{"formula": "manganese germanium phosphide chalcopyrite", "case": "r2SCAN-optimized structure", "xc": "HSE06", "calculated direct band gap [eV]": 2.34}
{"formula": "K3SmGa3B12S12I", "sg": "P6322, hexagonal", "xc": "HSE06+D3", "formation enthalpy [eV per atom]": -0.92}
{"formula": "CaAlSiN3", "sg": "Cc", "case": "on the r2SCAN structure", "xc": "r2SCANh", "calculated energy band gap [eV]": 4.60, "measured": "CaAlSiN3 (Cmc21): optical gap = 5.3 eV (powder, absorption edge, approximate, diffuse reflection)"}
{"formula": "SrMn2As2", "sg": "P-3m1, trigonal", "xc": "B3LYP", "lattice constant a [Å]": 4.389, "unit-cell edge length c [Å]": 7.398, "measured": "a = 4.306, c = 7.315 Å (X-ray diffraction)"}
{"formula": "Na2O2", "sg": "P-62m", "xc": "PBE0", "calculated energy band gap [eV]": 4.76}
{"formula": "SrMg3SiN4", "sg": "I41/a", "xc": "PBEsol", "lattice constant a [Å]": 11.516, "unit-cell edge length c [Å]": 13.544, "measured": "a = 11.495, c = 13.512 Å (293 K, diffraction)"}
{"formula": "barium pentatitanate (BaTi5O11)", "sg": "P21/c, monoclinic", "xc": "BLYP", "calculated direct band gap [eV]": 2.73}
{"formula": "caustic potash (KOH)", "sg": "P21/c, monoclinic", "xc": "rVV10", "formation enthalpy [eV per atom]": -1.46, "measured": "KOH (P21/m): formation enthalpy = -424.8 kJ/mol (298 K)"}
{"formula": "perovskite YFO", "xc": "revPBE", "remark": "of the electrons alone, at long wavelengths", "index of refraction": 3.20, "n_max − n_min": 0.166, "measured": "size of the birefringence = 0.034 (single crystal, n_a - n_b, light along c, wavelengths 1100-1800 nm; later compensator data somewhat smaller, polarization rotation spectrum)"}
{"formula": "alpha′-NaV2O5", "xc": "BLYP", "V spin moment [Bohr magnetons]": 0.32}
{"formula": "antifluorite dirubidium oxide", "sg": "Fm-3m, cubic", "xc": "vdW-DF2", "formation enthalpy [eV per atom]": -1.21, "measured": "formation enthalpy = -78.9 kcal/mol (marked doubtful in source)"}
{"formula": "Ba2SmInTe5", "sg": "Cmc21, orthorhombic", "xc": "rev-vdW-DF2", "V/N [Å³/atom]": 36.3, "measured": "volume = 35.76 Å³/atom (153 K, diffraction)"}
{"formula": "Cs3Nb2AsSe11", "sg": "Cc, monoclinic", "xc": "r2SCAN+D4", "calculated energy band gap [eV]": 1.45}
{"formula": "antifluorite potassium monoxide", "sg": "Fm-3m, cubic", "xc": "r2SCAN", "V/N [Å³/atom]": 21.5, "measured": "volume = 22.22 Å³/atom (diffraction)"}
{"formula": "monoclinic copper monoxide", "xc": "r2SCAN", "remark": "without LO-TO splitting", "ω_max(Γ) [1/cm]": 616, "measured": "highest zone-centre phonon = 633.5 cm⁻¹ (monoclinic tenorite, powder, in situ Raman)"}
{"formula": "BaB6", "sg": "Pm-3m", "xc": "r2SCAN0", "modulus of elasticity in shear (isotropic) [GPa]": 145, "E (polycrystalline average) [GPa]": 332, "isotropic transverse contraction ratio": 0.143, "single-crystal elastic constant C11 [GPa]": 414, "single-crystal elastic constant C12 [GPa]": 25.6, "single-crystal elastic constant C13 [GPa]": 25.6, "measured": "Young's modulus = 385.4 GPa (293 K)"}
{"formula": "Ag6Mo10O33", "sg": "P-1, triclinic", "xc": "PBE", "remark": "it relaxed far from the starting structure", "ion-clamped dielectric constant": 4.94}
{"formula": "MnPt", "sg": "P4/mmm", "xc": "revPBE", "remark": "in its own antiferromagnetic order", "total magnetic moment per atom [μB per atom]": 0.00}
{"formula": "cristobalite-type boron orthophosphate", "xc": "PBE+D3", "calculated direct band gap [eV]": 7.63}
{"formula": "cubic BaZrO3", "sg": "Pm-3m", "xc": "HSE06+D3", "remark": "the highest polar mode's", "long-wavelength transverse optical (TO) phonon frequency [1/cm]": 526}
{"formula": "barium manganese arsenide (BaMn2As2)", "sg": "I4/mmm, tetragonal", "xc": "rVV10", "remark": "in its own antiferromagnetic order", "total magnetic moment per atom [μB per atom]": 0.00}
{"formula": "rock-salt lanthanum mononitride", "xc": "revTPSS", "formation enthalpy [eV per atom]": -1.35, "measured": "formation enthalpy = -71.5 kcal/mol, or -1.55 eV/atom (298 K)"}
{"formula": "rock-salt potassium fluoride", "xc": "BEEF-vdW", "longitudinal velocity of sound [km s⁻¹]": 4.55, "transverse elastic wave velocity [km s⁻¹]": 2.63, "Debye characteristic temperature [K]": 315, "measured": "longitudinal speed of sound = 4.64 km/s (298 K), transverse speed of sound = 2.587 km/s (298 K), Debye temperature = 336 K (measured at about half the Debye temperature)"}
{"formula": "Tl2Ba2CaCu2O8", "sg": "I4/mmm", "xc": "r2SCAN+U", "remark": "in its own antiferromagnetic order", "total magnetic moment per atom [μB per atom]": 0.00}
{"formula": "lanthanum zirconium oxide pyrochlore", "xc": "LDA", "formation enthalpy [eV per atom]": -3.84, "measured": "formation enthalpy = -4102 kJ/mol (powder, 298 K, high-temperature oxide melt drop solution calorimetry)"}
{"formula": "inverse spinel ferrous orthotitanate", "sg": "Imma, orthorhombic", "xc": "RPBE", "lattice constant a [Å]": 5.939, "b [Å]": 6.065, "unit-cell edge length c [Å]": 8.701}
{"formula": "KAg2SbS3", "sg": "P-1, triclinic", "xc": "optB88-vdW", "lattice constant a [Å]": 6.781, "b [Å]": 9.475, "unit-cell edge length c [Å]": 10.868, "α [deg]": 90.35, "beta [deg]": 93.30, "lattice angle γ [deg]": 90.77}
{"formula": "NaB3O5", "sg": "P21/c", "xc": "r2SCAN", "V/N [Å³/atom]": 11.0, "measured": "volume = 11.12 Å³/atom (diffraction)"}
{"formula": "lithium yttrium fluoride (LiYF4)", "sg": "I41/a, tetragonal", "xc": "HSE06", "calculated direct band gap [eV]": 10.27, "measured": "band gap = 10.0 eV (scheelite)"}
{"formula": "CaSnSiO5", "sg": "C2/c", "xc": "revPBE", "calculated energy band gap [eV]": 3.15}
{"formula": "orthorhombic heptachromium tricarbide", "xc": "revPBE+D3", "Cr spin moment [Bohr magnetons]": 0.00}
{"formula": "B1 calcium monotelluride", "xc": "rVV10", "calculated direct band gap [eV]": 2.57}